Formula & Space group & Case & Functional & Remark & Result & lab value \\
\hline
Mn5CdS & P4/mmm & on the lattice of Mn5CdSe & DFT-PBEsol & - & mean distance to the nearest neighbour 2.451 Å; mean distance from the S site to its 8 nearest neighbours 2.351 Å & - \\
ReWS2Se2 & P-6m2 & - & vdW-DF & - & net magnetic moment 0.00 μB per atom & - \\
MgZn3S4 & P3m1 & -0.75% biaxial strain in the (0001) plane & DFT-PBEsol & - & theoretical smallest direct gap 2.233 eV & Zn0.75Mg0.25S (alloy, P63mc): band gap 3.95 eV (film, 300 K, optical transmission) \\
ZnAl2O4 (zinc aluminate) & Fd-3m & on the lattice of ZnGa2O4 & HSE06@PBE & - & theoretical band gap 4.79 eV & - \\
Mg3F2Br4 & I4/mmm & - & HSE06@PBE & - & theoretical band gap 4.53 eV & - \\
ordered Al0.5In0.5GaO3 & P-3m1 & - & HSE06@PBE & doubtful: the step to a band edge, which was taken from another method's bands, may not hold here & theoretical band gap 3.55 eV & - \\
CdCl2 (cadmium chloride) & R-3m & - & PET-OMat-S+D3(BJ) (machine-learned potential) & - & volume 25.2 Å³ per atom & volume 24.94 Å³/atom (diffraction) \\
SnO (tin monoxide) & - & 2D form & DFT-PBE & - & theoretical band gap 3.03 eV & - \\
K3MnCo2F9 & P6_3/mmc & - & PBE+U & - & net magnetic moment 0.73 μB per atom & - \\
SnSiO4 & F-43m & - & AM05 & doubtful & hole mass (harmonic mean over directions) 2.218 m_e & - \\
Ti2NbVSi4 & Pmmm & - & DFT-PBE & without LO-TO splitting & highest zone-center phonon frequency 407 cm⁻¹ & - \\
tetragonal LaOF & P4/nmm & - & DFT-HSE06 & - & theoretical smallest direct gap 6.609 eV & - \\